DFT results

formula	symmetry	system	experiment	theory	volume per atom [Å^3/atom]
InAlO3	R3c	-1.6% biaxial strain in the (0001) plane	-	PET-OMAD-S (machine-learned potential)	10.0
Si4C3	R-3m	-	-	AM05	10.9
wurtzite GaSb	P63mc	-	-	GGA-PBEsol	28.5
FeNi3	R-3m	at 9 GPa	FeNi3 (Pm-3m) at ambient pressure: volume 11.14 Å³/atom (diffraction)	GGA-PBEsol	10.1
A-site-ordered perovskite calcium copper ruthenate	-	-	volume 10.25 Å³/atom (diffraction)	GGA-PBE	10.4
ordered PtPdGe0.5Si1.5	Pm	-	-	PET-OMat-S (machine-learned potential)	15.6
ordered Sc0.75In0.25N	Pmmm	-	-	GGA-PBE	11.9
Ga2CdAs2	Cmmm	at 4 GPa	-	r2SCAN+D3(BJ)	19.1